Calculated properties

Q: What does MACE-MPA-0 (machine-learned potential) give for Ba2TaSnO6 (Fm-3m) (1 + 1 superlattice)?
A: The V/N is 15.4 Å³/atom.

Q: What does MACE-MPA-0 (machine-learned potential) give for the Ta-W compound TaW2 (Fmmm)?
A: The V/N is 16.8 Å³/atom.

Task: estimate the GGA-PBEsol result for HfNbCN (R3m) (2/2 superlattice).
Answer: V/N 11.2 Å³/atom

Task: estimate the r²SCAN result for the Al-Au compound Al3Au (I4/mmm).
Answer: V/N 16.1 Å³/atom

Task: estimate the PET-MAD-S 1.6 (machine-learned potential) result for zirconium tantalum germanide (ZrTaGe2) (Pmmm).
Answer: V/N 17.9 Å³/atom

Task: estimate the PW91 result for D0a NbNi3.
Answer: V/N 12.4 Å³/atom
Experiment gives it a volume of 12.32 Å³/atom (diffraction).

Q: What does GGA-PBE give for ordered Al0.5Ga0.5P (P3m1) (2/2 superlattice)?
A: The V/N is 20.9 Å³/atom.

Task: estimate the optB88-vdW result for niobium molybdenum selenide (NbMoSe4) (Cm).
Answer: V/N 22.1 Å³/atom

Task: estimate the r²SCAN result for Hf4CN3 (C2/m).
Answer: V/N 11.7 Å³/atom

Q: What does PBE+D3 give for KLiClI (R3m)?
A: The V/N is 29.6 Å³/atom.

Q: What does PET-OMAD-S (machine-learned potential) give for NbSiC2 (P6_3mc)?
A: The V/N is 12.2 Å³/atom.

Task: estimate the LDA result for KTlTeCl6 (R-3m) (2 + 2 superlattice).
Answer: V/N 25.6 Å³/atom

Q: What does PET-OMat-S (machine-learned potential) give for L10 NiPd (1/1 superlattice)?
A: The V/N is 13.2 Å³/atom.

Task: estimate the GGA-PBE result for Ga3AlP2As2 (Cm).
Answer: V/N 22.2 Å³/atom

Q: What does MACE-MPA-0 (machine-learned potential) give for halite (NaCl)?
A: The V/N is 23.3 Å³/atom.
In the lab, NaCl (Fm-3m) shows a volume of 22.43 Å³/atom (diffraction).

Q: What does r²SCAN give for ordered Zr0.5Ti0.5 (P-6m2) (1/1 superlattice)?
A: The V/N is 20.4 Å³/atom.